orthorhombic TaVO5 in Pmc2_1 (on the lattice of TaNbO5) was studied in LDA, where its theoretical smallest direct gap equals 1.867 eV.
Within HSE06@PBE, demicheleite-(I) (bismuth sulfide iodide) (-1.5% uniaxial strain along [100]) is found to have a theoretical smallest direct gap of 2.509 eV. Experimentally, unstrained BiSI (Pnma) has a smallest direct gap of 1.63 eV (room-temperature photoluminescence peak).
Within PBEsol0, příbramite (copper antimony diselenide) in Pnma is found to have a theoretical smallest direct gap of 1.964 eV.
Within PBE0@PBE, rhombohedral LiAgF2 in R-3m (-1% uniaxial strain along [1-100]) is found to have a theoretical smallest direct gap of 5.657 eV.
BC2N in Pmm2 (-0.75% biaxial strain in the (100) plane) was studied in HSE06@PBE, where its theoretical smallest direct gap equals 3.139 eV.
orthorhombic ordered Ge0.5Sn0.5O2 in Cmmm (-1.5% uniaxial strain along [010]) was studied in HSE06@PBE, where its theoretical smallest direct gap equals 2.842 eV.
Within SCAN, Ga2AlSbAs2 in Cm (+2% biaxial strain in the (001) plane) is found to have a theoretical smallest direct gap of 0.634 eV.
tetragonal ordered Mg0.5Zn0.5O in P-4m2 (-3% biaxial strain in the (001) plane) was studied in PBEsol0, where its theoretical smallest direct gap equals 4.414 eV. Experimentally, Mg0.5Zn0.5O (alloy, P63mc) has a band gap of 4.5 eV (film).
Sn2SbTaO6 in Pmm2 was studied in HSE06@PBE, where its theoretical smallest direct gap equals 1.996 eV.
orthorhombic SrH4O3 in Pmc2_1 was studied in HSE06@PBE, where its theoretical smallest direct gap equals 6.279 eV.
Within r²SCAN+rVV10, monoclinic WMoS3Se in Cm is found to have a theoretical smallest direct gap of 1.612 eV.
Within HSEsol, monoclinic LaCN in C2/m is found to have a theoretical smallest direct gap of 1.485 eV.